chalcopyrite-type ZnGeP$_{2}$ / rev-vdW-DF2 / calculated bandgap energy: 1.13 eV; vs expt.: band gap = 2.2 eV (chalcopyrite, 298 K)
ZrGeTe$_{4}$ (Cmc2$_{1}$) / revTPSS / calculated bandgap energy: 0.23 eV; vs expt.: optical gap = 0.5 eV (roughly, an indirect gap, at room temperature, from a Tauc plot, on bulk flakes)
covellite CuS (P6$_{3}$/mmc) / r2SCAN+D4 / calculated bandgap energy: 0.00 eV
rutile CrO$_{2}$ / AM05 / calculated bandgap energy: 0.00 eV
aluminate sodalite Ca$_{4}$Al$_{6}$WO$_{16}$ (I-43m) / HSE06, corrected for spin-orbit coupling / calculated bandgap energy: 5.54 eV
BaMn2Sb2 (I4/mmm) / r2SCAN+D4 / calculated bandgap energy: 0.50 eV; vs expt.: band gap = 0.41 eV (tetragonal ThCr2Si2-type, four-probe electrical resistivity)
wurtzite ZnS / RPBE / calculated bandgap energy: 2.10 eV; vs expt.: band gap = 3.91 eV (2H, 2 K, gap at Gamma)
Ag$_{2}$In$_{2}$GeSe$_{6}$ (Cc), r2SCAN+rVV10 optimized structure / LC-ωPBE / calculated bandgap energy: 5.94 eV; vs expt.: band gap = 1.62 eV (100 K, optical absorption edge)
CuSiO$_{3}$·H$_{2}$O (R-3) / hybrid DFT (HSE06) / calculated bandgap energy: 4.31 eV; vs expt.: band gap = 3.8 eV (rhombohedral dioptase, hexahydrate, powder, 300 K, UV-VIS reflectance)
chalcopyrite CuFeS$_{2}$ / r2SCANh / calculated bandgap energy: 1.32 eV; vs expt.: band gap = 0.53 eV
scheelite SrWO4 (I41/a), on the r2SCAN structure / G0W0 from r2SCAN / calculated bandgap energy: 7.08 eV
rhombohedral S (R-3) / B3LYP (remark: it relaxed far from the starting structure) / calculated bandgap energy: 4.37 eV; vs expt.: S (Fddd): band gap = 2.65 eV (direct)
Pb$_{4}$(BO$_{3}$)$_{2}$(SO$_{4}$) (P2$_{1}$/c), using the r²SCAN-relaxed structure / G0W0 from r2SCAN / calculated bandgap energy: 5.02 eV; vs expt.: band gap = 4.03 eV (monoclinic)
monoclinic KClO$_{3}$ (P2$_{1}$/m) / DFT (PBE) / calculated bandgap energy: 5.43 eV; vs expt.: band gap = 8.0 eV (reflection and photoemission yield spectra)
body-centered orthorhombic BeH$_{2}$ / DFT (PBEsol) / calculated bandgap energy: 4.84 eV
Gd$_{3}$Ga$_{5}$O$_{12}$ (Ia-3d) / rVV10 / calculated bandgap energy: 2.91 eV; vs expt.: band gap = 5.7 eV (garnet, 298 K)